First-principles data

Task: estimate the DFT-PBE result for beta-Ge3N4 in P63/m (-0.8% uniaxial strain along [0001]).
Answer: frequency of the lowest Γ-point optical mode (negative values denote imaginary frequencies) 105.4 cm^-1 and average electronic part of the relative permittivity 5.226

Q: What does DFT-PBEsol give for tetragonal ZnSn<sub>4</sub>Se<sub>5</sub> in I4/mmm (external pressure of 3 GPa)?
A: The near-Fermi-level density of states (DOS, window half-width ≈ 0.2 eV) is 0.118 states/eV per atom.

Q: What does PW91 give for tetragonal Pb<sub>2</sub>Pd<sub>2</sub>Yb in I4/mmm (external pressure of 1.5 GPa) (remark: doubtful: the average over energy may be far from the value at the Fermi level itself, and can even change the other way)?
A: The near-Fermi-level density of states (DOS, window half-width ≈ 0.2 eV) is 1.090 states/eV per atom.

Task: estimate the CHGNet 0.3.0 (machine-learned potential) result for tetragonal TiZrSr<sub>2</sub>O<sub>6</sub> in I4/m (applied [100]–[001] shear of +3.6%).
Answer: energy difference ΔE with respect to the unstrained lattice 3.187 meV/atom and shear stress τ 2.132 GPa

In the lab, MoWS4 (alloy, P63/mmc) shows a band gap of 1.4 eV (photoluminescence at ambient conditions).
Task: estimate the DFT-HSE06 result for hexagonal MoWS<sub>4</sub> in P-6m2.
Answer: theoretical band gap E<sub>g</sub> 1.48 eV

Measurements on GaAgO2 (β, cristobalite structure, Pna21) find a band gap of 2.18 eV.
Task: estimate the GW (G₀W₀@PBEsol) result for 2H-GaAgO<sub>2</sub> in P6<sub>3</sub>/mmc.
Answer: theoretical E<sub>g</sub> (direct) 2.849 eV

Q: What does MACE-MPA-0+D3(BJ) (machine-learned potential) give for rhombohedral ZnHgSeTe in R3m?
A: The Hill shear modulus is 14.01 GPa, the aggregate Young's modulus Y (VRH) is 38.14 GPa, the C11 is 66.94 GPa, the C12 is 34.32 GPa, the C13 is 31.61 GPa and the C33 is 85.91 GPa.

Task: estimate the LAK result for tetragonal Al<sub>4</sub>GaP<sub>5</sub> in I-4m2 ((001) biaxial strain, ε = -0.5%).
Answer: theoretical band gap E<sub>g</sub> 2.34 eV